First-principles data

tetragonal YCo2Si2 (yttrium cobalt silicide) in I4/mmm by PET-MAD-S 1.6 (machine-learned potential) → atomic volume 14.4 Å³ per atom
orthorhombic intermetallic Ta4VPd in Amm2 by SOGGA → atomic volume 16.2 Å³ per atom
monoclinic intermetallic Cu5Au5Sn2 in P2, 7.5 GPa by SevenNet-l3i5 (machine-learned potential) → atomic volume 15.5 Å³ per atom
rhombohedral TiNBr in R-3m by MACE-MPA-0+D3(BJ) (machine-learned potential) → atomic volume 16.8 Å³ per atom; vs experiment: TiNBr (Pmmn): volume = 18.26 Å³/atom (diffraction)
zircon-type ZrSiO4, +2% (110) biaxial strain by hybrid DFT (HSE06) → atomic volume 11.1 Å³ per atom; vs experiment: unstrained ZrSiO4 (I41/amd): volume = 10.90 Å³/atom (diffraction)
rhombohedral YCuSTe in R-3m by rev-vdW-DF2 → atomic volume 24.2 Å³ per atom
RuAl2 in Fddd by hybrid DFT (HSE06) → atomic volume 13.6 Å³ per atom
orthorhombic HfZrMoTiO8 in P222 by DFT (PBEsol) → atomic volume 10.5 Å³ per atom
trigonal VPt3Se6Te2 in P3m1 by rev-vdW-DF2 → atomic volume 21.8 Å³ per atom
cubic intermetallic LiNbIrIn in F-43m by DFT (r2SCAN) → atomic volume 15.9 Å³ per atom
monoclinic Hg4Te2SSe in Cm by PET-MAD-S 1.6 (machine-learned potential) → atomic volume 31.6 Å³ per atom
tetragonal SnHg2ZnTe4 (tin mercury zinc telluride) in P-4m2 by hybrid DFT (HSE06) → atomic volume 36.1 Å³ per atom
orthorhombic AgAlS2 (silver aluminum sulfide) in Ama2 by DFT (PBEsol) → atomic volume 20.8 Å³ per atom; vs experiment: AgAlS2 (P3m1): volume = 18.14 Å³/atom (diffraction)
triclinic C8H14O4 in P1, +0.5% (010) biaxial strain by MACE-MPA-0+D3(BJ) (machine-learned potential) (remark: doubtful: it relaxed to a cell whose proportions differ from the given one's by over 8%) → atomic volume 9.1 Å³ per atom; vs experiment: unstrained C8H14O4 (P1): volume = 8.53 Å³/atom (296 K, diffraction)
monoclinic KHf2PbSe6 (potassium hafnium lead selenide) in C2/c by DFT (r2SCAN) → atomic volume 29.1 Å³ per atom
TlSe-type InGaTe2, uniaxial [100] strain of +1% by DFT (r2SCAN) → atomic volume 31.1 Å³ per atom
monoclinic B2SbAs in Cm, uniaxial [100] strain of +3% by DFT (r2SCAN) → atomic volume 16.2 Å³ per atom
rhombohedral MgCoNi3O8 (magnesium cobalt nickel oxide) in R-3m, -3% (11-20) biaxial strain by DFT (r2SCAN) → atomic volume 9.6 Å³ per atom
cubic Zr12In2BiSb (zirconium indium bismuth antimonide) in Fm-3 by DFT (PBEsol) → atomic volume 21.8 Å³ per atom
tetragonal AgCu5P (silver copper phosphide) in P4/mmm, -1.2% (100) biaxial strain by DFT (r2SCAN) → atomic volume 13.1 Å³ per atom
PdAuAg2In6 in P2 by DFT (r2SCAN) → atomic volume 22.6 Å³ per atom
cubic intermetallic Mn2CoMg in F-43m by BEEF-vdW (remark: doubtful) → atomic volume 13.5 Å³ per atom
cubic Sn3PbTe4 (tin lead telluride) in Pm-3m, 6 GPa by DFT (r2SCAN) → atomic volume 29.5 Å³ per atom
hexagonal Na3Ba3Sb2Bi in P-62m by DFT (PBEsol) → atomic volume 34.7 Å³ per atom
tetragonal AgSbF4 in P4/mmm by DFT (LDA) → atomic volume 13.7 Å³ per atom
RuCo3CuAl3 in P4mm by MACE-MPA-0 (machine-learned potential) → atomic volume 12.5 Å³ per atom
Be2Zn3Se3Te2 in Cm by hybrid DFT (HSE06) → atomic volume 22.6 Å³ per atom
orthorhombic Ag3AsS4 in Pmn21 by PET-OMat-S (machine-learned potential) → atomic volume 23.2 Å³ per atom; vs experiment: volume = 22.33 Å³/atom (diffraction)
tetragonal SeO2 in P42/mbc by rev-vdW-DF2 → atomic volume 14.7 Å³ per atom; vs experiment: volume = 14.58 Å³/atom (139 K, diffraction)
orthorhombic ScGeNO2 in I212121 by MACE-MPA-0 (machine-learned potential) → atomic volume 10.5 Å³ per atom
MgBi2O6 in P42/mnm, +1% biaxial strain in the (001) plane by MACE-MPA-0 (machine-learned potential) → atomic volume 13.5 Å³ per atom
orthorhombic Ca2LaPt2PdGa3 in Amm2, 9 GPa by hybrid DFT (HSE06) → atomic volume 18.9 Å³ per atom